GaAl6 (space group C2/m) / DFT-PBE / D(E) averaged from about 0.4 eV below to about 0.4 eV above E_F 0.389 states/eV per atom
SnSb2Te4 (space group R-3m), two-dimensional (2D) nanosheet, 1 layer / r2SCAN+rVV10 / ionization energy 5.0 eV
PdTaNbS6 (space group Cm), two-dimensional (2D) nanosheet, 2 layers / PBE+D3(BJ) / D(E) averaged from about 0.2 eV below to about 0.2 eV above E_F 0.164 states/eV per atom
CsCl (space group Pm-3m) / DFT-PBE / computed VBM–CBM gap 5.3 eV [observed: band gap 8.3 eV]
(010) TiO2 surface (space group Pnma), 9.4 Å film / DFT-HSE06 / ionization energy 8.4 eV [observed: TiO2 (anatase, I41/amd): ionisation energy 7.3 eV (valence band maximum relative to vacuum)]
MoSeS (space group Pm), two-dimensional (2D) nanosheet, 1 layer / LDA+SOC / ionization energy 5.7 eV
InAlS3 (space group Cm), two-dimensional (2D) nanosheet, 1 layer / PBE+D3(BJ) / E_form -0.8 eV per atom
SnSi2N4 (space group P2_1/m), B_Si defect (site 2 of 2), 1 in 8 / AM05 (remark: doubtful: the moment doesn't fit the electron count, so bands are partly filled on this k-mesh) / total spin magnetic moment of the cell 0.631 μ_B / largest local magnetic moment (spin contribution) 0.171 μ_B
SnGe (space group P-3m1), (10-10) surface, 3.8 Å film, hydrogen-capped / DFT-PBE / CBM depth below vacuum 4.2 eV
Mg2Cd6Se4TeS3 (space group Cm) / DFT-PBEsol / m_h* (harmonic average over directions) 0.295 m_0 / ΔH_mix relative to MgCd3Se2Te2 (Pm) and MgCd3Se2S2 (Pm) -0.018 meV per atom
Sc2InAlO6 (space group R3), neutral V_Al defect, 40-atom cell, from the pure elements / SevenNet-l3i5 (machine-learned potential) / formation energy E_f 10.6 eV
Al4PAs2Sb (space group P3m1) / DFT-PBE / m_h* (harmonic average over directions) 0.271 m_0 / G_VRH 36.42 GPa / Young's modulus (Voigt–Reuss–Hill average) 91.88 GPa / C11 117.2 GPa / C12 41.86 GPa